| Formula | Symmetry | System | Method | Remark | Result | experimental value |
|---|---|---|---|---|---|---|
| loss of neutral SH on electron ionization of gas-phase Ti(SH) to leave Ti⁺ and 2 free electrons | - | - | PBE0-D3(BJ)//ωB97X-D3(BJ) | not checked against measurements | thermodynamic threshold energy at 0 K 9.92 eV | - |
| amorphous InGaZnO4 of low density (4.75 g/cm³) | - | Ga atom (neighbours O at 1.76, 1.77 and 1.80 Å; nearest metal Ga at 3.07 Å; 2.54 Å from the defect) at an O vacancy (charge +2; the missing O was bonded to 1 In, 1 Ga and 1 Zn; nearest metals Zn at 1.9 Å, In at 2.2 Å, Ga at 2.5 Å, Ga at 3.2 Å and Ga at 3.3 Å) | LAK ΔSCF on r2SCAN geometries | not checked against measurements; a learned potential made the glass; without the cell's charged background, about 0.2 eV higher per unit of positive charge | Ga 2p core-level binding energy shift relative to the Ga average in the defect-free film 0.93 eV | - |
| C + Se system (two neutral atoms in free space) | - | lowest electronic state found, classical scattering by the repulsive part of the potential, by centre-of-mass energy | scalar-relativistic MP2 | not checked against measurements | diffusion cross section at 100 eV 2.35 Å²; diffusion cross section at 300 eV 1.31 Å²; diffusion cross section at 1000 eV 0.594 Å²; diffusion cross section at 3000 eV 0.250 Å² | - |
| solid In(iPr-amd)3 | - | molecular crystal, space group R3, 1 formula unit per primitive cell, an ordered model of a disordered crystal | rev-vdW-DF2 | this method missed its lab check on differences between like compounds; this functional's sublimation energies depend on the pseudopotentials | vibrationless sublimation energy Δ_subE at 0 K 140.2 kJ mol⁻¹; enthalpy of sublimation at 298 K 137.4 kJ mol⁻¹; energy required to separate the crystal into isolated molecules frozen at their crystal geometry 148.4 kJ mol⁻¹; ΔE_intra (crystal conformation → relaxed gas-phase conformation) -8.3 kJ mol⁻¹ | - |
| AlN (wurtzite), Zn content 8.33% and Zr content 8.33% of cation sites | - | (0001) film at +3% biaxial strain, one quasi-random Al40Zn4Zr4N48 cell, single domain | LDA | not checked against measurements | second-order elastic constant C11 311 GPa; second-order elastic constant C12 114 GPa; second-order elastic constant C13 119 GPa; second-order elastic constant C33 221 GPa; second-order elastic constant C44 113 GPa | - |
| C + Rb system (two neutral atoms in free space) | - | lowest electronic state found, relative to the separate atoms | scalar-relativistic ωB97M-V | not checked against measurements | interatomic potential energy U(r) at r = 0.9 Å 72.45 eV; interatomic potential energy U(r) at r = 1 Å 44.87 eV; interatomic potential energy U(r) at r = 1.1 Å 27.96 eV; interatomic potential energy U(r) at r = 1.2 Å 17.65 eV; interatomic potential energy U(r) at r = 1.3 Å 11.35 eV; interatomic potential energy U(r) at r = 1.4 Å 7.425 eV | - |
| reaction AlH2(dmap)* → AlH2* + dmap* on Al/Ni-terminated NiAl(110) | - | dmap: 1-dimethylamino-2-propoxide | optB88-vdW//rev-vdW-DF2 | the same calculation in rev-vdW-DF2 missed its lab check; only an estimate, as no saddle converged | activation energy (E_a) relative to the adsorbed reactant state 1.59 eV; E_TS relative to the gas-phase reactant -0.58 eV | - |
| gaseous GaBr2 | - | name: gallium dibromide | r2SCAN-D4//ωB97X-D3(BJ) | not checked against measurements | vertical ionisation energy (VIE) 8.96 eV; adiabatic ionisation energy 7.94 eV; electron affinity at the fixed neutral geometry 2.36 eV; adiabatic electron affinity EA_ad 2.99 eV; anion vertical electron detachment energy (VEDE) 3.49 eV | - |
| hydroxylated monoclinic HfO2(-111), with 2.3 terminal OH and 2.3 bridging OH per nm² | - | O atom (bonded to C, and to Hf of the surface) of intact adsorbed hexafluoroacetylacetone (enol), coverage 0.76 per nm² | r2SCAN+rVV10 | at best metastable, as a reacted form is lower; a bond of the surface opens | d_O-C 1.30 Å; O–Hf bond length to the surface 2.11 Å; vertical position with respect to the top non-H surface atom prior to adsorption 0.1 Å | - |
| diamond cubic Si | - | substitutional Al atom complexed with a substitutional Sb atom, charge 0, atom: Al with 3 Si at 2.40 Å and 1 Sb at 2.61 Å, part of the defect | r2SCAN ΔSCF | such values missed their lab check, which had only other elements; one k-point can split like atoms by about 0.3 eV | Al 2p XPS chemical shift vs. Al on the Si site (q = -1) 0.65 eV; Al 2p BE shift due to initial-state effects, relative to the Al-on-Si defect at q = -1 0.64 eV; final-state screening term in ΔE_B(Al 2p) relative to Al_Si(q = -1) 0.01 eV | - |
| Mo(CO)6 adsorbed on bare α-quartz SiO2(0001), closed by siloxane bridges | - | coverage 0.70 per nm², intact | RPBE-D3//r2SCAN+rVV10 | not checked against measurements | adsorption energy E_ads (negative = exothermic) -0.39 eV | - |
| AlCl3F(a) → AlCl3(a) + F(a) on IrAl(110)-Al/Ir | - | - | rev-vdW-DF2 | this method missed its lab check; a lower path, on which other bonds change too, may exist; only an estimate, as no saddle converged | activation energy (E_a) relative to the adsorbed reactant state 0.94 eV | - |
| monolayer WS2 on a polar monolayer of CuInP2Se6 | - | 2×2 on 1×1 cells, the polar layer strained to fit, the polar layer's dipole away from WS2, which lies on its side without the Cu | r2SCAN+rVV10 | not checked against measurements | valence band offset (WS2 VBM minus polar-layer VBM) 0.022 eV; valence band maximum of WS2 relative to the vacuum level below the polar layer -5.499 eV; conduction band offset ΔE_c (WS2 minus polar layer) 0.436 eV; E_C of WS2 relative to E_vac on the polar-layer side of the stack -3.579 eV | - |
| gas-phase dissociative electron attachment e⁻ + MoCl(NCMe) → MoCl⁻ + MeCN | - | NCMe: acetonitrile | ωB97M-V//ωB97X-D3(BJ) | not checked against measurements; a ground state's spin is unsure | thermodynamic threshold energy at 0 K 0.20 eV | - |
| neodymium-doped TiO2 anatase with interstitial hydrogen (1 Nd in place of Ti and 1 H_int in 8 formula units) | - | lowest arrangement found, stress-free, space group P1, the ideal anatase cell's axes a ≤ b | PBEsol | the same calculation in PBEsol on the r2SCAN+rVV10 structure missed its lab check | ε_∞ along a 5.88; ε_∞ along b 6.25; high-frequency dielectric constant along c 5.68 | - |
| a shorted capacitor of tetragonal (P4mm) BaTiO3 (001) between SrO-ended SrIrO3(001) electrodes | - | 17 cation planes thick, ending in TiO2, cubic perovskite SrIrO3 strained to fit the film, abrupt single-domain model, planes counted from the interface that the polarization points away from | r2SCAN+rVV10 | not checked against measurements | Bader charge averaged over the cations in cation plane 1 2.30 e; Bader charge averaged over the cations in cation plane 2 1.56 e; Bader charge averaged over the cations in cation plane 3 2.30 e; Bader charge averaged over the cations in cation plane 4 1.56 e; Bader charge averaged over the cations in cation plane 5 2.30 e; Bader charge averaged over the cations in cation plane 6 1.56 e | - |
| 3C-SiC | F-43m | Au on Si's site | r2SCAN | - | nearest-neighbour Au–C distance, charge state +1 2.10 Å; gold displacement from the lattice site in the +1 charge state 0.01 Å; nearest-neighbour Au–C distance, charge state 0 2.13 Å; gold displacement from the lattice site in the 0 charge state 0.01 Å; nearest-neighbour Au–C distance, charge state -1 2.13 Å; gold displacement from the lattice site in the -1 charge state 0.01 Å | - |
| Ta substituting for one Ir atom 2.2 Å beneath the stepped Ir(211) surface | - | - | BEEF-vdW on rescaled rev-vdW-DF2 geometries | the same calculation in rev-vdW-DF2 missed its lab check on pure metals | reaction energy ΔE for host + Ta(s) → Ta-substituted host + Ir(s) -2.46 eV; energy of segregation from the corresponding site 4.6 Å deep to this site (negative if favorable) -0.48 eV | - |
| elementary reaction Ru(CH3C(CH2)CH3)Cl(CO)3* → RuCl(CO)3* + CH3C(CH2)CH3* on the Al termination of RuAl(100) | - | - | harmonic transition-state theory on RPBE//rev-vdW-DF2 | only an estimate, as no saddle converged | log10 of the forward rate coefficient in s⁻¹ at 200 °C 13.0; log10 of the forward rate coefficient in s⁻¹ at 300 °C 13.1; log10 of the forward rate coefficient in s⁻¹ at 400 °C 13.1; base-10 logarithm of the per-site reverse rate constant in s⁻¹ at 300 °C and unit coverages 7.1 | - |
| Pt single atom + V_S(top) + V_S(bottom), nearest pair, in free-standing 1T-SnS2 monolayer | - | at the transition state for passing through | r2SCAN+rVV10 | - | atom-to-midplane distance of the sheet 0.70 Å; electrons lost by Pt according to Bader charge analysis -0.29 e; Hirshfeld atomic spin moment, Pt 0.00 μB; total magnetic moment 0 μB; nearest-neighbour Pt–S distance 2.31 Å; nearest-neighbour Pt–Sn distance 2.53 Å | - |
| wurtzite AlN | - | S substituting for N, charge +1 | HSE06 (partly with r2SCAN force constants) + T-matrix | not checked against measurements; the defect's scattering is probably a little low; a weak resonance can come from the cell's size | frequency of resonant phonon scattering 5.2 THz | - |
| Si–C bond cleavage in Si(NH2)3-CH2SiH3 (a cluster model of SiCN) by HF in aqueous solution | - | 3 further explicit waters, etchant at 1 mol/L, associative path | PBE0-D3(BJ)/SMD//B3LYP-D4 | this method missed its lab check; probably overstates the barrier, as another protonated group would leave first | Gibbs free energy barrier at 25 °C (largest rise from the reactants or any preceding minimum, including off-path minima) 126.8 kJ mol⁻¹; log10 of the Eyring rate constant per bond (s⁻¹) at 25 °C and 1 M etchant -9.4 | - |
| gas-phase dissociative ionization e⁻ + Ir(allyl)(CO)3 → Ir(CO)3⁺ + allyl + 2 e⁻ | - | - | ωB97M-V//ωB97X-D3(BJ) | not checked against measurements | thermodynamic threshold energy at 0 K 10.44 eV | - |
| monolayer WS2 on bilayer MoS2 with the bottom-to-top stacking sequence AbA CaC AcA | - | sites lettered from the bottom, anions in capitals, strained to a common lattice | rev-vdW-DF2 with spin-orbit coupling | not checked against measurements | valence-band maximum (VBM) at Γ vs. vacuum above the slab -5.522 eV; VBM weight on layer 1 from the bottom 22 %; VBM weight on layer 2 from the bottom 54 %; VBM weight on layer 3 from the bottom 25 %; conduction-band minimum (CBM) located 0.53 of the way from Γ to K, measured from the upper-surface vacuum level -4.452 eV; share of the CBM partial charge density in layer 1 from the bottom 27 % | - |
| gas-phase dissociative ionization e⁻ + BH3(SMe2) → BH3⁺ + Me2S + 2 e⁻ | - | - | PBE0-D3(BJ)//ωB97X-D3(BJ) | not checked against measurements | thermodynamic threshold energy at 0 K 12.99 eV | - |
| H/Ru(0001) (1 ML, fcc hollow) | - | O atom (in C9H24NO3Si, which has no bond to the surface; bonded to C and Si; one of 3 alike) of reacted (3-aminopropyl)triethoxysilane (turned into C9H24NO3Si (with H from the slab, with no bond to the surface)), coverage 0.63 per nm² | RPBE ΔSCF on r2SCAN+rVV10 geometries | not checked against measurements; other products may be lower; the hole is probably overscreened in this small cell | core-level O 1s binding-energy shift (relative to O bonded to C and Si in gaseous APTES, after adding the adsorbate-free surface's work function) 1.09 eV | - |
| the reaction Rh(EtCp)(chd)* + O* → Rh(EtCp)* + cyclo[CH(O)CH2CH2CHCHCH]* on Rh(111) | - | chd: 1,3-cyclohexadiene | RPBE//rev-vdW-DF2 | the path may rise further; only an estimate, as no saddle converged | reaction barrier referenced to the separately adsorbed reactants 1.26 eV | - |
| solid Ru(C13H19)2 (C13H19 has SMILES C=C(C)[CH-]C1=CCC2CC1C2(C)C) | - | molecular crystal, space group P21, 2 formula units per primitive cell, hypothetical packing copied from the Fe analogue | r2SCAN+rVV10//rev-vdW-DF2 | the same calculation in rev-vdW-DF2 missed its lab check on differences between like compounds | vibrationless sublimation energy Δ_subE at 0 K 140.3 kJ mol⁻¹; approximate solid-to-gas enthalpy change at 298 K (static energy change − 2RT) 135.3 kJ mol⁻¹ | - |
| a-Si3N4 with 4.3 NH2/nm² and 4.3 NH/nm² | - | reaction [C5H7O2]* + HfCp2Cl2 → Cl* + [C5H7O2]Hf(C5H5)2Cl (HfCp2Cl2 = dichlorobis(cyclopentadienyl)hafnium) at a full inhibitor layer of acetylacetone (enol) (bound by Hacac + NH2* → C5H7O2* + NH3; 3.4 per nm²), 1.16 nm² cell, gas at 10 Pa | transition-state theory on optB88-vdW//r2SCAN+rVV10 | not checked against measurements; from a constrained structure, not a true saddle; its edge-sharing tetrahedra may be unusually reactive; one patch of a glass that a learned potential made; the final products' energy is unknown; the slab has a lower form; with estimated vibrations | log10 of net reaction events per site per second at 150 °C, disregarding competing reactions -59.5; log10 of net reaction events per site per second at 250 °C, disregarding competing reactions -48.6; log10 of net reaction events per site per second at 350 °C, disregarding competing reactions -41.2 | - |
| EtNH2 adsorbed on bare Co(0001) | - | coverage 1.19 per nm², intact | r2SCAN+rVV10 | - | surface preparation energy (distortion to the adsorption geometry) 0.12 eV; adsorbate strain energy (distortion/interaction analysis) 0.02 eV; adsorbate-surface interaction energy E_int at the adsorbed geometry -1.36 eV; nonlocal dispersion contribution to the adsorption energy -0.29 eV | - |
| alpha-NbPd3 | - | - | RPBE | - | lattice constant a 3.9582 Å; unit-cell edge length c 8.135 Å | a = 3.87, c = 7.96 Å (diffraction) |
| Heusler YAu2In | Fm-3m | r2SCAN structure | r2SCAN + Boltzmann transport with a constant mean free path | not checked against measurements | transverse Lorentz-force magnetoresistance Δρ/ρ (mean over three axes, B × MFP = 100 T nm) 1.6 %; transverse Lorentz-force magnetoresistance Δρ/ρ (mean over three axes, B × MFP = 1000 T nm) 47 %; three-axis-averaged longitudinal orbital magnetoresistance at Bλ = 100 T·nm 1.1 %; three-axis-averaged longitudinal orbital magnetoresistance at Bλ = 1000 T·nm 17 % | - |